Compound  Space group  Case  Functional  Result  observed
ordered AlP0.5Sb0.5  P-4m2, #115  -1% uniaxial strain along [100]  DFT-PBEsol  Hill-averaged shear modulus G_H 36.00 GPa; modulus of elasticity (Hill average) 91.98 GPa; E_strained − E_unstrained 0.763 meV atom⁻¹; uniaxial stress σ (positive in tension) -1.000 GPa; ν_VRH 0.277  -
rock-salt CsF  Fm-3m, #225  -  revTPSS  Hill-averaged shear modulus G_H 9.75 GPa; modulus of elasticity (Hill average) 24.82 GPa; elastic stiffness c11 37.55 GPa; elastic stiffness c12 8.61 GPa; elastic stiffness c44 7.44 GPa  shear modulus = 9.61 GPa (NaCl structure, polycrystal, 298 K, Voigt-Reuss-Hill average of single-crystal constants, from single-crystal elastic constants), Young's modulus = 25.41 GPa (NaCl structure, polycrystal, 298 K, Voigt-Reuss-Hill average of single-crystal constants, from single-crystal elastic constants), C11 = 50.8 GPa (300 K), C12 = 15.4 GPa (rocksalt), C44 = 7.58 GPa (rocksalt)
MgGeN2  P3m1  +1.5% biaxial strain in the (0001) plane  DFT-PBEsol  Hill-averaged shear modulus G_H 69.21 GPa; modulus of elasticity (Hill average) 175.2 GPa; elastic stiffness c11 225.3 GPa; elastic stiffness c12 83.81 GPa; elastic stiffness c13 62.60 GPa; elastic stiffness c33 253.3 GPa  -
MgZnSe2  R-3m  -  PET-MAD-S 1.6 (machine-learned potential)  Hill-averaged shear modulus G_H 31.66 GPa; modulus of elasticity (Hill average) 82.75 GPa; elastic stiffness c11 120.9 GPa; elastic stiffness c12 51.84 GPa; elastic stiffness c13 41.69 GPa; elastic stiffness c33 130.0 GPa  -
ordered Cs0.75Rb0.25Br  Pm-3m, #221  -  DFT-PBE  Hill-averaged shear modulus G_H 5.36 GPa; modulus of elasticity (Hill average) 13.78 GPa; highest zone-center phonon frequency of the computed cell 74.93 cm^-1; E_mix (ref. RbBr and CsBr, both Fm-3m) 6.558 meV atom⁻¹; ν_VRH 0.285; polycrystalline longitudinal sound velocity 2.286 km/s  -
cubic AlSb  -  -  PET-OMAD-S (machine-learned potential)  Hill-averaged shear modulus G_H 29.35 GPa; modulus of elasticity (Hill average) 73.01 GPa; elastic stiffness c11 74.40 GPa; elastic stiffness c12 34.00 GPa; elastic stiffness c44 37.71 GPa; ν_VRH 0.244  shear modulus = 33 GPa (polycrystal, 298 K), Young's modulus = 83 GPa (polycrystal, 298 K), C11 = 89.39 GPa (sphalerite, 300 K, ultrasonic wave propagation), C12 = 43.41 GPa (single crystal, 298 K), C44 = 41.6 GPa (300 K), Poisson's ratio = 0.33 (zincblende)
wurtzite ZnS  P63mc, #186  at 16 GPa  DFT-PBEsol  Hill-averaged shear modulus G_H 27.34 GPa; modulus of elasticity (Hill average) 77.16 GPa; elastic stiffness c11 180.3 GPa; elastic stiffness c12 130.2 GPa; elastic stiffness c13 115.1 GPa  ZnS (P63mc) at ambient pressure: shear modulus = 33.3 GPa (single crystal), Young's modulus = 87.3 GPa (single crystal), C11 = 122 GPa (single crystal, ultrasonic), C12 = 59 GPa (single crystal, ultrasonic), C13 = 50.9 GPa
KF  Fm-3m, #225  -  DFT-PBE  Hill-averaged shear modulus G_H 16.71 GPa; modulus of elasticity (Hill average) 42.09 GPa; elastic stiffness c11 59.21 GPa; elastic stiffness c12 14.11 GPa; elastic stiffness c44 13.65 GPa  shear modulus = 16.7 GPa (NaCl structure, polycrystal, 298 K, Voigt-Reuss-Hill average of single-crystal constants, from single-crystal elastic constants), Young's modulus = 41 GPa, C11 = 65.6 GPa (NaCl structure, single crystal, 298 K, adiabatic, ultrasonic), C12 = 14.6 GPa (NaCl structure, single crystal, 298 K, adiabatic, ultrasonic), C44 = 12.5 GPa (cubic, single crystal, 298 K)
AlWCN  P3m1  -  PET-OMAD-S (machine-learned potential)  Hill-averaged shear modulus G_H 51.49 GPa; modulus of elasticity (Hill average) 143.1 GPa; elastic stiffness c11 311.5 GPa; elastic stiffness c12 176.4 GPa; elastic stiffness c13 144.8 GPa; elastic stiffness c33 403.6 GPa  -
ordered BeTe0.75S0.25  P-43m, #215  -  DFT-PBEsol  Hill-averaged shear modulus G_H 45.12 GPa; modulus of elasticity (Hill average) 110.5 GPa; highest zone-center phonon frequency of the computed cell 567.3 cm^-1; E_mix (ref. BeTe and BeS, both F-43m) 65.98 meV atom⁻¹; ν_VRH 0.224; polycrystalline longitudinal sound velocity 5.201 km/s  -
B3N2P  I-4m2, #119  -  DFT-PBE  Hill-averaged shear modulus G_H 248.2 GPa; modulus of elasticity (Hill average) 565.7 GPa; elastic stiffness c11 588.5 GPa; elastic stiffness c12 50.27 GPa; elastic stiffness c13 130.5 GPa  -
Cs4ClF3  Pm-3m  -  PET-OMAD-S (machine-learned potential)  Hill-averaged shear modulus G_H 9.53 GPa; modulus of elasticity (Hill average) 25.02 GPa; highest zone-center phonon frequency of the computed cell 186.0 cm^-1; ν_VRH 0.312; polycrystalline longitudinal sound velocity 2.899 km/s; aggregate shear-wave velocity V_S 1.514 km/s  -
W2TaCN2  P-6m2, #187  -  PET-MAD-S 1.6 (machine-learned potential)  Hill-averaged shear modulus G_H 169.9 GPa; modulus of elasticity (Hill average) 426.5 GPa; elastic stiffness c11 487.6 GPa; elastic stiffness c12 177.6 GPa; elastic stiffness c13 169.4 GPa; elastic stiffness c33 619.0 GPa  -
antiperovskite Sr3NSb  -  +1.6% biaxial strain in the (111) plane  DFT-PBEsol  Hill-averaged shear modulus G_H 39.25 GPa; modulus of elasticity (Hill average) 91.44 GPa; E_strained − E_unstrained 4.680 meV atom⁻¹; mean in-plane stress σ_∥ (positive = tensile) 1.742 GPa; ν_VRH 0.165  -
Pb2SnLa  P4/mmm, #123  -  DFT (LDA)  Hill-averaged shear modulus G_H 28.81 GPa; modulus of elasticity (Hill average) 74.98 GPa; highest zone-center phonon frequency of the computed cell 133.1 cm^-1; E_mix (ref. LaPb3 and LaSn3, both Pm-3m) 5.901 meV atom⁻¹; ν_VRH 0.301; polycrystalline longitudinal sound velocity 3.155 km/s  -
AgI  F-43m  -  DFT-PBEsol  Hill-averaged shear modulus G_H 6.42 GPa; modulus of elasticity (Hill average) 18.12 GPa; elastic stiffness c11 38.80 GPa; elastic stiffness c12 31.91 GPa; elastic stiffness c44 9.73 GPa; highest zone-center phonon frequency of the computed cell 122.2 cm^-1  AgI (wurtzite, P63mc): shear modulus = 4.39 GPa (298 K, Hill average of measured single-crystal constants, ultrasonic pulse); AgI (β, P63mc): Young's modulus = 12 GPa
ZnSiN2  P3m1, #156  -  PET-OMat-S (machine-learned potential)  Hill-averaged shear modulus G_H 89.94 GPa; modulus of elasticity (Hill average) 227.6 GPa; elastic stiffness c11 291.2 GPa; elastic stiffness c12 109.7 GPa; elastic stiffness c13 75.30 GPa; elastic stiffness c33 352.2 GPa  -
Sr2CaNBi  P4/mmm  -  DFT-PBEsol  Hill-averaged shear modulus G_H 42.19 GPa; modulus of elasticity (Hill average) 99.14 GPa; highest zone-center phonon frequency of the computed cell 386.5 cm^-1; ν_VRH 0.175; polycrystalline longitudinal sound velocity 4.387 km/s; aggregate shear-wave velocity V_S 2.754 km/s  -
wulfenite (MoPbO4)  -  -  PET-OMAD-S (machine-learned potential)  Hill-averaged shear modulus G_H 24.66 GPa; modulus of elasticity (Hill average) 66.18 GPa; elastic stiffness c11 107.0 GPa; elastic stiffness c12 66.90 GPa; elastic stiffness c13 49.90 GPa; elastic stiffness c33 88.76 GPa  shear modulus = 25 GPa (wulfenite, single crystal, 298 K, isotropic average), Young's modulus = 66 GPa, C11 = 109.2 GPa (single crystal), C12 = 68 GPa (wulfenite, 298 K), C13 = 50.7 GPa (experiment of Gabrielyan 1975), C33 = 95 GPa (wulfenite, single crystal, 298 K)
δ′-Al3Li  Pm-3m, #221  -  PET-OMat-S (machine-learned potential)  Hill-averaged shear modulus G_H 31.34 GPa; modulus of elasticity (Hill average) 79.47 GPa; elastic stiffness c11 99.45 GPa; elastic stiffness c12 35.80 GPa; elastic stiffness c44 31.03 GPa; ν_VRH 0.268  -
ordered In0.25Al0.75Sb  P-43m, #215  -  PET-OMAD-S (machine-learned potential)  Hill-averaged shear modulus G_H 26.42 GPa; modulus of elasticity (Hill average) 67.09 GPa; elastic stiffness c11 72.52 GPa; elastic stiffness c12 36.57 GPa; elastic stiffness c44 34.20 GPa; ν_VRH 0.270  -
RuCoGa2  P4/mmm  -  PET-OMAD-S (machine-learned potential)  Hill-averaged shear modulus G_H 87.45 GPa; modulus of elasticity (Hill average) 227.6 GPa; elastic stiffness c11 271.6 GPa; elastic stiffness c12 153.6 GPa; elastic stiffness c13 142.8 GPa; elastic stiffness c33 299.1 GPa  -
CdGeO3 ilmenite  -  -  DFT-PBEsol  Hill-averaged shear modulus G_H 55.20 GPa; modulus of elasticity (Hill average) 149.1 GPa; elastic stiffness c11 304.9 GPa; elastic stiffness c12 145.4 GPa; elastic stiffness c13 99.66 GPa; elastic stiffness c33 227.1 GPa  -
rock-salt LiBr  Fm-3m, #225  -  DFT-PBE  Hill-averaged shear modulus G_H 16.23 GPa; modulus of elasticity (Hill average) 40.27 GPa; elastic stiffness c11 42.63 GPa; elastic stiffness c12 17.43 GPa; elastic stiffness c44 19.24 GPa  shear modulus = 15.02 GPa (NaCl structure, polycrystal, 298 K, Voigt-Reuss-Hill average of single-crystal constants, from single-crystal elastic constants), Young's modulus = 37.67 GPa (NaCl structure, polycrystal, 298 K, Voigt-Reuss-Hill average of single-crystal constants, from single-crystal elastic constants), C11 = 39.4 GPa (300 K), C12 = 18.8 GPa (rock salt, single crystal), C44 = 19.3 GPa